Simulation summary

* CaMgS2 (R-3m): DFT-r2SCAN atomic volume 20 Å³/atom
* NbO(AsO4) (P4/n): DFT-r2SCAN atomic volume 13 Å³/atom
* Na2SrGeSb2(PO4)6 (C2/m): DFT-r2SCAN atomic volume 13 Å³/atom
* CdBeO2 (I-42d): DFT-r2SCAN atomic volume 10 Å³/atom
* Zr6Cu3P8 (P-6m2): DFT-r2SCAN atomic volume 18 Å³/atom
* CsRb4Tl3Sn8O12 (R3): DFT-r2SCAN atomic volume 24 Å³/atom
* scandium vanadate (P2/c): DFT-r2SCAN atomic volume 10 Å³/atom; vs experimental value: ScVO4 (I41/amd): volume 11.79 Å³/atom (296 K, diffraction)
* Cu3Se2S (P63/mmc): r2SCAN+rVV10 atomic volume 18 Å³/atom
* Li6La2Al6Ti2O19 (R-3): r2SCAN+U atomic volume 10 Å³/atom
* LiAlGeSiN4 (Pc): DFT-r2SCAN atomic volume 10 Å³/atom
* Sc2TiWN4 (Pmmn): DFT-r2SCAN atomic volume 10 Å³/atom
* Zr2Bi2N (P-3m1): DFT-r2SCAN atomic volume 23 Å³/atom
* NdB3C3 (Pm-3n): DFT-r2SCAN atomic volume 8 Å³/atom
* CuGe12Si16P3 (P1): DFT-r2SCAN atomic volume 21 Å³/atom
* Li7NbO6 (R3): DFT-HSE06 atomic volume 9 Å³/atom
* Y4Si2O7N2 (P21/c): DFT-r2SCAN atomic volume 13 Å³/atom
* MgZnAl2GeTe3 (P21): DFT-HSE06 atomic volume 29 Å³/atom
* TaSiTe (P4/nmm): DFT-r2SCAN atomic volume 22 Å³/atom
* Ti17O32 (C2/m): DFT-r2SCAN atomic volume 11 Å³/atom
* NaMg2Al2SbTe4 (C2): r2SCAN+rVV10 atomic volume 33 Å³/atom
* thorium tritelluride (P21/m): r2SCAN+rVV10 atomic volume 36 Å³/atom
* BaHgS2 (Pmc21): r2SCAN+rVV10 atomic volume 28 Å³/atom; vs experimental value: volume 27.86 Å³/atom (296 K, diffraction)
* Zr2W3Re (P4332): DFT-r2SCAN atomic volume 18 Å³/atom
* ZnSnBi2 (I-42d): r2SCAN+rVV10 atomic volume 34 Å³/atom
* Sc4Hf3O12 (R3): DFT-HSE06 atomic volume 12 Å³/atom
* ZnAl2SnN4 (I-4): DFT-r2SCAN atomic volume 12 Å³/atom
* La3YO6 (Ibca): PBE0 atomic volume 17 Å³/atom
* Y3Hf3TiN8 (R-3m): DFT-r2SCAN atomic volume 13 Å³/atom
* Li4ZnTeO6 (C2): DFT-HSE06 atomic volume 9 Å³/atom
* HfSnO4 (P21212): r2SCAN+rVV10 atomic volume 12 Å³/atom
* KNaThIn2Pb3 (Pmm2): DFT-r2SCAN atomic volume 30 Å³/atom
* BiMg3Al5Te9 (Pm): r2SCAN+rVV10 atomic volume 31 Å³/atom